formula, space group, method, cell volume per atom [Å³ per atom], measured
BaSr3Sn4O12, P4/mmm, MACE-MPA-0 (machine-learned potential), 14.1, -
antiperovskite Ca3AuN, -, r²SCAN, 22.2, volume = 22.42 Å³/atom (diffraction)